Computed values

crystal  space group  case  functional  remark  result  experimental value
V₄Mo₃W  Fmmm, #69  -  HSEsol  -  theoretical bandgap energy 0.0 eV  -
Zn4Si3GeN8  P1  at 6 GPa  r2SCAN  -  mean atomic volume 10 Å^3/atom  -
ScCoFeGe₂  I4̄m2, #119  ε_biax = -2.25% in the (001) plane  LDA  -  mean atomic volume 14 Å^3/atom  -
SnGe₃Si₆  Imm2, #44  -  PBEsol  -  mean atomic volume 22 Å^3/atom  -
GaAl₂N₃  I4/mmm, #139  10 GPa  r²SCANh  -  theoretical bandgap energy 4.4 eV  GaAl2N3 (alloy, P63mc): band gap 4.87 eV (film, optical transmittance and reflectance)
In₃GaTe₂SeS  Cm, #8  -  HSEsol  doubtful: it includes the strain energy of another functional's geometry  alloy formation enthalpy from the Cm parent compounds In₃GaTe₂Se₂ and In₃GaTe₂S₂ -2.349 meV/atom  -
Hf₂MoPd  Cmmm, #65  -  r²SCAN+SOC  -  average DOS within approximately ±0.4 eV of the Fermi level 0.649 states/eV per atom  -
CdAg₆Al  P6̄m2, #187  -  r2SCAN  -  enthalpy of formation 0.0 eV/atom  -
Zr₃NiO  Cmcm, #63  ε_biax = +1% in the (001) plane  MACE-MPA-0 (machine-learned potential)  -  lowest ω_opt(Γ) (< 0 if imaginary) 59.01 1/cm  -
Sc₄TiO₈  C2/m, #12  -  PBEsol  -  mean atomic volume 12 Å^3/atom  -
CrWCl₆  R3̄, #148  -  PBEsol  not the ground state  mean atomic volume 21 Å^3/atom  -
Sc₃Bi₂AgSe₈  R3m, #160  -  MACE-MPA-0 (machine-learned potential)  -  compression modulus 43 GPa  -
Ag₆TeO₆  R3̄, #148  -  PBEsol  -  compression modulus 69 GPa  -
HfZrSnC  P63mc  -  PBEsol  -  enthalpy of formation -0.9 eV/atom  -
KAgH₃  I4/mmm, #139  -  HSE06  -  ρ_calc 3.420 g/cm³; nearest-neighbor distance averaged over all atoms 1.935 angstrom; lattice parameter a 5.765 angstrom; cell parameter along the c axis 8.764 angstrom; mean interatomic distance between silver and its 2 nearest neighbouring atoms 1.696 angstrom  -
MoAu₂  C2/c, #15  -  MACE-MPA-0 (machine-learned potential)  -  enthalpy of formation 0.3 eV/atom  -
TiP-type ZrAs  P6₃/mmc, #194  initially P63/mmc  LDA  -  mean atomic volume 19 Å^3/atom  volume 20.16 Å³/atom (diffraction)
Hf₃ZrCN₃  Immm, #71  -  SCAN+rVV10  -  theoretical bandgap energy 0.0 eV  -
MnCoNiAl  F4̄3m, #216  -  WC  -  mean atomic volume 12 Å^3/atom  -
CsPbGaCl₆  P312, #149  -  HSE06  -  theoretical bandgap energy 4.6 eV  -
Y2Pt3PdAl2  P3m1  -  PET-OMAD-S (machine-learned potential)  without LO-TO splitting  highest phonon wavenumber at q = 0 (without LO–TO splitting) 296 1/cm  -
MgNbVO₂F₈  Cm, #8  uniaxial strain ∥ [100]: +2.4%  rVV10  without LO-TO splitting  highest phonon wavenumber at q = 0 (without LO–TO splitting) 1064 1/cm  -
ZnIn₂GeO₆  P3̄m1, #164  fixed ZnGa₂GeO₆ cell  rVV10  -  lowest ω_opt(Γ) (< 0 if imaginary) -53.51 1/cm  -
NaYS₂  R3̄m, #166  -  r2SCAN  -  theoretical bandgap energy 2.7 eV  NaYS2 (R-3m): band gap 4.01 eV (doped, band edge in photoluminescence excitation)